Simulation summary

With DFT-PBEsol, we obtain for Co8N [Fm-3m] a magnetization M of 1.2 μ_B/atom.
With hybrid DFT (HSE06), we obtain for AmOCl [P4/nmm] a magnetization M of 2.0 μ_B/atom.
With MVS, we obtain for CeAgGe [P63mc] (remark: doubtful: the cells may be in different spin or electronic states, so their differences needn't come from the stated change) a magnetization M of 0.3 μ_B/atom.
With HSE03, we obtain for Bi2Eu2Sr [P-3m1] a magnetization M of 2.8 μ_B/atom.
With DFT (r2SCAN), we obtain for AlCu2Ti [P4/mmm] a magnetization M of 0.2 μ_B/atom.
With AM05, we obtain for FeCu3Se4 [P-43m] a magnetization M of 0.4 μ_B/atom.
With rVV10, we obtain for Co4ZrMg [F-43m] a magnetization M of 0.6 μ_B/atom.
Calculations on a two-dimensional structure of ferrous chloride (bilayer, parallel stacking, Cl over Cl) with r2SCAN+rVV10 yield a magnetization M of 1.3 μ_B/atom.
Calculations on WVO4 [P21/m] ((4,4) superlattice) with HISS yield a magnetization M of 0.2 μ_B/atom.
Calculations on Co2PtNi3 [Amm2] with TM yield a magnetization M of 1.0 μ_B/atom.
Calculations on RuCoFeGe [F-43m] ((1,1) superlattice) with TM yield a magnetization M of 1.2 μ_B/atom. Measurements on RuCoFeGe (F-43m) find a saturation moment per atom of 1.25 μB (5 K, isothermal magnetisation).
With DFT (r2SCAN), we obtain for GaCdNiCo2CuFe2 [P-4m2] ((2,2) superlattice) a magnetization M of 1.2 μ_B/atom.